Computed values

Q: What does r2SCAN give for Al5Co2 (P63/mmc, No. 194)?
A: The cohesive energy is 4.32 eV per atom.

Task: estimate the HSEsol result for L12 IrMn3.
Answer: net moment 1.03 μB per atom

Experimentally, ZnMn2O4 (I41/amd) has a highest zone-centre phonon of 679 cm⁻¹ (tetragonal spinel, ceramic, 300 K, micro-Raman scattering).
Q: What does r2SCAN give for ZnMn2O4 (I41/amd) (remark: without LO-TO splitting)?
A: The top optical phonon is 675 cm⁻¹.

Q: What does r²SCAN0 give for CoNb2O6 (cobalt niobate) (Pbcn, No. 60)?
A: The calculated band gap is 4.97 eV.

Measurements on CaMoO4 (I41/a) find a C33 of 126.5 GPa (tetragonal, single crystal, 298 K), a C44 of 36.9 GPa (single crystal, 293 K) and a C66 of 45.1 GPa (tetragonal, single crystal, 298 K).
Task: estimate the r²SCAN+D4 result for scheelite-type CaMoO4 (I41/a).
Answer: elastic constant C33 136 GPa, elastic constant C44 38.5 GPa and elastic constant C66 47.8 GPa

Measurements on EuB6 (Pm-3m) find a saturation moment per atom of 1 μB (cubic hexaboride).
Q: What does PBEsol give for EuB6 (europium hexaboride) (Pm-3m, No. 221) (remark: in its own antiferromagnetic order)?
A: The net moment is 0.00 μB per atom.

Task: estimate the r²SCAN+D3 result for CaC2-type LuC2 (I4/mmm).
Answer: volume 12.5 Å³ per atom

Experiment gives YGa2 (P6/mmm) a volume of 21.10 Å³/atom (diffraction).
Q: What does BLYP give for YGa2 (P6/mmm)?
A: The volume is 22.2 Å³ per atom.

Measurements on As (R-3m) find a = 3.763, c = 10.555 Å (A7, 293 K).
Task: estimate the BEEF-vdW result for gray arsenic (R-3m, No. 166) (remark: it relaxed far from the starting structure).
Answer: lattice constant a 3.646 Å and lattice constant c 16.216 Å

When Bi4Pb7Se13 (C2/m) is measured, the band gap is 0.29 eV (monoclinic).
Task: estimate the HSE06, corrected for spin-orbit coupling result for Bi4Pb7Se13 (C2/m, No. 12).
Answer: calculated least direct gap 0.42 eV

Measurements on SnCoTi (F-43m) find a saturation moment per atom of 0.119 μB (C1_b half-Heusler).
Task: estimate the optB86b-vdW result for half-Heusler SnCoTi.
Answer: net moment 0.00 μB per atom

Q: What does rev-vdW-DF2 give for Cu3SbSe4 (I-42m, No. 121)?
A: The bulk modulus is 62 GPa.